| Crystal | Symmetry | Case | Method | Remark | Result | observed |
|---|---|---|---|---|---|---|
| FeCoPt2 | I4/mmm | - | HSE06 | - | net spin moment 1.6 μ_B/atom | - |
| YB(100) | Cmcm | film 3.5 angstroms in thickness | r2SCAN | - | mean nearest-neighbour distance 2.103 Å; geometric slab thickness excluding atomic radii 2.563 Å; shortest interatomic contact 1.675 Å | - |
| ZrTi3C2S2 | P3m1 | neutral Ti vacancy (site 3 of 3), 32-atom cell | r2SCAN+SOC | - | N(E) within ~0.4 eV of EF 0.320 states/eV per atom | - |
| SrPtWO6 | P312 | - | LDA | - | directional harmonic mean hole mass ⟨1/mh*⟩⁻¹ 1.512 mₑ | - |
| kesterite Cu2ZnSnSe4 | - | nickel incorporated on the copper sublattice (Ni_Cu) (site 1 of 2), substituted fraction x = 1/8 | PBEsol | doubtful: the cell isn't fully relaxed | calculated electronic gap between occupied and empty levels 0.000 eV | - |
| MnCo2Pd3Ni9 | Cm | - | PBEsol | - | formation energy per atom 0.1 eV/atom | - |
| SnGe2SiO8 | Cmmm | - | LDA | - | calculated widest band gap in the vicinity of the Fermi level 1.816 eV; calculated electronic gap between occupied and empty levels 1.816 eV | - |
| Mn3Co2Pt2Ni5 | Pm | - | r2SCAN | - | N(E) within ~0.4 eV of EF 0.613 states/eV per atom; degree of spin polarisation around EF -39.78 %; maximum local spin moment 3.784 Bohr magnetons | - |
| YB2C(010) | Pbam | film 13.6 angstroms in thickness | PBEsol | - | N(E) within ~0.2 eV of EF 0.263 states/eV per atom | - |
| RhTeBr | P3m1 | atomically thin sheet, thickness of 2 layers | rVV10 | - | energy of cleavage 0.5 J m⁻² | - |
| Sc4SbS3 | P6_3/mmc | lead incorporated on the antimony sublattice (Pb_Sb), substituted fraction x = 1/6 | HSE06 | - | substitutional energy 1.5 eV | - |
| Ti3C2O | C2/m | (010) surface, 4.5 Å film | r2SCAN+D3(BJ)-ATM | - | WF 3.3 eV | - |
| ZrW2 | P6_3/mmc | - | PBEsol | - | average volume per atom 18 Å³ per atom | ZrW2 (Fd-3m): volume = 18.40 Å³/atom (diffraction) |
| Ta3TiC4 | I4/mmm | - | PBEsol | - | N(E) within ~0.4 eV of EF 0.314 states/eV per atom | - |
| La3Pt9ZnB2 | P-3m1 | Cl substituting for B, 1 in 4 | r2SCAN+SOC | doubtful: it includes the strain energy of another functional's geometry | substitutional energy 0.8 eV | - |
| LaYAu2Ge2 | Imm2 | - | BEEF-vdW | doubtful: it includes the strain energy of another functional's geometry | formation energy per atom -0.8 eV/atom | - |
| Ta2WMo | Fm-3m | Mn substituting for Mo, 1 in 8 | PBEsol | - | substitutional energy 0.2 eV | - |
| Ti4TaRu3Al2(110) | P4mm | film 4.3 angstroms in thickness | HSE06 | - | calculated band-gap energy 0.0 eV | - |
| Ge4S2SeTe | R3m | neutral Se-on-Te antisite, 32-atom cell, from the pure elements | PBEsol | doubtful: it relaxed to a cell whose proportions differ from the given one's by over 8% | formation energy -0.4 eV | - |
| V6WO12 | R-3 | - | HSE06 | - | N(E) within ~0.4 eV of EF 0.004 states/eV per atom; maximum local spin moment 1.646 Bohr magnetons | - |
| MnCoGe | P6_3/mmc | vanadium incorporated on the germanium sublattice, substituted fraction x = 1/12 | PBEsol | doubtful | substitutional energy 0.8 eV | - |
| SrHf2N3 | Immm | neutral nitrogen vacancy (V_N) (4-fold site), 30-atom supercell, referenced to the pure elements | HSE06 | doubtful: it includes the strain energy of another functional's geometry | formation energy 4.0 eV | - |
| Au3SnBi3 | - | (10-11) thin film, slab thickness of about 14 Å, surface indexed in the ordered cell | PBEsol | - | cell length a 7.496 Å; lattice parameter b 7.496 Å; mean nearest-neighbour distance 2.809 Å; geometric thickness (center to center of the outermost atoms) 11.40 Å | - |
| ZrTiV2Si8 | P1 | neutral V vacancy (10-fold site), 36-atom cell, from the pure elements | r2SCAN+rVV10 | doubtful: it includes the strain energy of another functional's geometry | formation energy 1.5 eV | - |
| CsLaTeS | P1 | - | PBEsol | doubtful | average electron effective mass 0.57 mₑ | - |
| Ti2Ag(100) | I4/mmm | film 5.8 angstroms in thickness | HSE06 | - | N(E) within ~0.2 eV of EF 0.878 states/eV per atom | - |
| 1T-TaS2 | - | chromium incorporated on the tantalum sublattice (Cr_Ta), substituted fraction x = 1/9 | r2SCAN | - | N(E) within ~0.4 eV of EF 0.411 states/eV per atom; degree of spin polarisation around EF -4.11 %; net spin magnetic moment per cell 2.51 Bohr magnetons; maximum local spin moment 2.628 Bohr magnetons | - |
| B5As3Sb2 | C2 | (100) surface, 7.8 Å film | TM | doubtful: it includes the strain energy of another functional's geometry | surface energy σ 1.6 J m⁻² | - |
| PtCu3 | I4/mmm | - | optB88-vdW | - | N(E) within ~0.4 eV of EF 0.347 states/eV per atom | - |
| In2PBi | I-42d | neutral bismuth vacancy (V_Bi), 32-atom supercell, referenced to the pure elements | r2SCAN+SOC | doubtful: it includes the strain energy of another functional's geometry | formation energy 2.2 eV | - |
| BaGa3Al(100) | I4mm | film 13.6 angstroms in thickness | PBEsol | - | WF 3.6 eV | - |
| Ag3ZrSe4 | Fmm2 | - | PBEsol | - | average volume per atom 26 Å³ per atom | - |